Computed values

Task: estimate the DFT (r2SCAN) result for BRe (Cmcm).
Answer: volume per atom 10.1 Å³/atom

Task: estimate the DFT (r2SCAN) result for N6Nb4TaZr (C2/m) (pressure: 7.5 GPa).
Answer: cell parameter a 16.17 Å, lattice constant b 3.109 Å, unit-cell parameter c 5.393 Å, calculated density 9.392 g cm⁻³, ⟨dNN⟩ 2.180 Å and d_min(Nb–first shell) 2.160 Å

Q: What does DFT-PBE give for AgAlSeS (I212121)?
A: The effective mass of electrons is 0.17 mₑ.

Q: What does rVV10 give for MoSTe3W (P3m1) (strained +3.6% in shear between [11-20] and [0001])?
A: The strain energy Es is 1.476 meV/atom and the tangential stress is 0.518 GPa.

Experiment gives unstrained Co3Ta (α, Cu3Au type, Pm-3m) a density of 12.25 g/cm³ (X-ray density, metastable phase, X-ray diffraction).
Task: estimate the DFT-PBEsol result for γ′-Co3Ta (biaxial ε∥ = +1.5%, (110) plane).
Answer: calculated density 12.50 g cm⁻³, ⟨dNN⟩ 2.521 Å, d_min(Ta–first shell) 2.521 Å, longest Ta–X distance (X = first-shell neighbor) 2.582 Å and strain component in the direction normal to (110) -0.892 %

Q: What does DFT (r2SCAN) give for Mo2SSe3 (Imm2)?
A: The effective mass of electrons is 0.65 mₑ.

Q: What does PET-OMAD-S (machine-learned potential) give for Si3TaW2 (Cm)?
A: The Hill shear modulus is 118.7 GPa, the isotropic Young's modulus in the Voigt–Reuss–Hill (VRH) scheme is 300.8 GPa, the Poisson's ratio (Hill) is 0.267, the speed of sound (longitudinal, polycrystalline) is 5.592 km/s, the polycrystalline transverse sound velocity is 3.153 km/s and the θD^el is 426.6 K.

Q: What does DFT (LDA) give for Ni5CuAl6 (Cmmm) (remark: doubtful: it includes the strain energy of another functional's geometry)?
A: The ΔEf is -0.62 eV per atom.

Q: What does MACE-MPA-0 (machine-learned potential) give for PPtSiZr (P4/nmm)?
A: The ΔEf is -0.73 eV per atom.

Q: What does DFT (r2SCAN) give for SnPtS4 (P2/m)?
A: The hole eff. mass (directional harmonic avg.) is 0.528 mₑ.

Task: estimate the DFT-PBEsol result for FeIr3 (Pm-3m) (remark: doubtful).
Answer: average vF 5.129 10⁵ m/s and largest single-site spin moment (m_max) 0.746 μB

Experiment gives InS (Pnnm) a density of 5.18 g/cm³.
Task: estimate the PBE+D3(BJ) result for indium monosulfide (InS) (P-6m2).
Answer: calculated density 4.651 g cm⁻³, ⟨dNN⟩ 2.534 Å, cell parameter a 3.882 Å, unit-cell parameter c 16.07 Å and shortest interatomic distance involving In 2.533 Å

Q: What does PET-OMAD-S (machine-learned potential) give for BiKMg (P4/nmm) (strained +2.25% in shear between [100] and [001]) (remark: without LO-TO splitting)?
A: The maximum zone-center phonon frequency (no LO-TO splitting) is 240 cm⁻¹.

Task: estimate the DFT-PBEsol result for CaCl6LaNa (P312).
Answer: theoretical direct gap Eg,dir 4.591 eV

Q: What does DFT-PBEsol give for a sheet of GaSe (remark: doubtful)?
A: The hole eff. mass (directional harmonic avg.) is 3.822 mₑ.

Task: estimate the PET-OMAD-S (machine-learned potential) result for As2Nb3Sb2Ta (Cm).
Answer: frequency of the lowest Γ-point optical mode (negative values denote imaginary frequencies) 89.11 cm⁻¹

Task: estimate the DFT-PBE result for As3Ga2In (I-4m2).
Answer: volume per atom 25.7 Å³/atom

Task: estimate the DFT-PBEsol result for gallium niobate (GaNbO4) (I-4m2) (remark: doubtful).
Answer: effective mass of electrons 0.54 mₑ

Task: estimate the MACE-MPA-0 (machine-learned potential) result for AsNaS2 (R-3m) (pressure: 4.5 GPa).
Answer: elastic stiffness constant C44 42.43 GPa

Q: What does DFT-PBEsol give for MoN8Nb7 (Pmmm)?
A: The volume per atom is 10.4 Å³/atom.

Task: estimate the rev-vdW-DF2 result for Ge4SSe3 (Pm) (constrained to the Sn4SSe3 lattice).
Answer: ⟨dNN⟩ 2.524 Å and avg. NN distance at the Ge site (3 neighbors) 2.620 Å

When AlAs (F-43m) is measured, the volume is 22.67 Å³/atom (diffraction).
Q: What does MACE-MPA-0 (machine-learned potential) give for WZ aluminum arsenide?
A: The volume per atom is 23.5 Å³/atom.

Q: What does CHGNet 0.3.0 (machine-learned potential) give for C2GeRe4SiY2 (Amm2) (biaxial ε∥ = +1.6%, (001) plane)?
A: The volume per atom is 16.2 Å³/atom.

Task: estimate the DFT-PBEsol result for NTiW (P4/nmm).
Answer: volume per atom 11.7 Å³/atom

Task: estimate the DFT-PBEsol result for Hf3N5Ti2 (R-3m).
Answer: electronic DOS in a window of about ±0.2 eV centered on the Fermi energy 0.379 states/eV per atom

Q: What does MACE-MPA-0+D3(BJ) (machine-learned potential) give for MgO5Zn4 (C2/m)?
A: The B0 is 185 GPa.

Q: What does DFT-PBEsol give for GeN4Si2 (Imma) (biaxial ε∥ = +0.8%, (001) plane)?
A: The effective mass of electrons is 0.32 mₑ.

Measurements on MnCO3 (R-3c) find a volume of 10.29 Å³/atom (295 K, diffraction).
Q: What does PBE+U give for rhodochrosite (manganese(II) carbonate) (R-3c)?
A: The volume per atom is 10.7 Å³/atom.

Q: What does PET-OMat-S (machine-learned potential) give for As3SbSeTe5 (Cm)?
A: The ΔEf is -0.05 eV per atom.

Experimentally, SiO2 (P41212) has a highest zone-centre phonon of 1196 cm⁻¹ (powder, infrared spectroscopy).
Q: What does PET-OMat-S (machine-learned potential) give for α-cristobalite silicon dioxide (remark: without LO-TO splitting)?
A: The maximum zone-center phonon frequency (no LO-TO splitting) is 1176 cm⁻¹.

Q: What does DFT-PBEsol give for LaRh2InSb (I4mm)?
A: The electronic DOS in a window of about ±0.2 eV centered on the Fermi energy is 0.699 states/eV per atom.

Q: What does DFT (r2SCAN) give for a two-dimensional structure of indium monoselenide (InSe) (uniaxially strained in-plane by +0.8%, normal to a shortest lattice vector)?
A: The theoretical Eg is 1.70 eV.